DFT results

According to DFT-PBEsol, Pt2CuAg5 in I4/mmm has an E_form of 0.03 eV per atom.
At the MACE-MPA-0 (machine-learned potential) level, Ni2SiO4 in Fd-3m shows an average volume per atom of 9.6 Å^3/atom. In the lab, it shows a volume of 9.30 Å³/atom (296 K, diffraction).
At the HSE12s level, TiPt3 in I4/mmm shows an average volume per atom of 14.9 Å^3/atom. In the lab, TiPt3 (P-3m1) shows a volume of 14.61 Å³/atom (diffraction).
According to PET-OMat-S (machine-learned potential), ordered Mg1.5Zn0.5IrSi in P3m1 has a compression modulus of 114 GPa.
According to MACE-MPA-0 (machine-learned potential), Mg6In2N in P4/mmm has a softest optical mode frequency at q = 0 (negative if unstable) of 75.93 1/cm.
At the PET-MAD-S 1.6 (machine-learned potential) level, zincblende MgTe (+2% strain applied along the [001] axis) shows an average volume per atom of 33.9 Å^3/atom. As measured, unstrained MgTe (P63mc) has a volume of 33.00 Å³/atom (diffraction).
According to DFT (LDA), B2 RuAl (under biaxial strain of +1.5% in the (110) plane) has a softest optical mode frequency at q = 0 (negative if unstable) of 295.1 1/cm.
According to MS0, TiNbMoSi in P4mm has a DOS within ~0.2 eV of E_F of 0.756 states/eV per atom and a Fermi velocity averaged over the Fermi surface of 3.352 10⁵ m/s.